Simulation summary

At the HSE level, Ga4 Hg1 Sb4 Te1 [Cm] shows a formation energy of -0.2 eV/atom.

According to r²SCAN, Au3 Ga1 In2 [Cmcm] has a formation energy of -0.3 eV/atom.

At the r²SCAN level, Ba1 Ge2 Pt5 [Immm] shows a formation energy of -0.6 eV/atom.

According to r²SCAN, 211 MAX phase vanadium aluminium carbide has a formation energy of -0.6 eV/atom. In the lab, it shows a formation enthalpy of -188 kJ/mol (give or take 0.037, at 298 K, from a reaction's equilibrium temperature).

At the HSE06+D3 level, Mg1 O3 Sn2 [Cmcm] shows a formation energy of -1.7 eV/atom.

According to r2SCAN+rVV10, TmAsSe [P4/nmm] has a formation energy of -1.6 eV/atom.

At the HSE level, cubic BAs [F-43m] shows a formation energy of -0.1 eV/atom.

According to r2SCAN+U, Al3 Cr3 Li4 O16 Sb2 [Cm] has a formation energy of -2.5 eV/atom.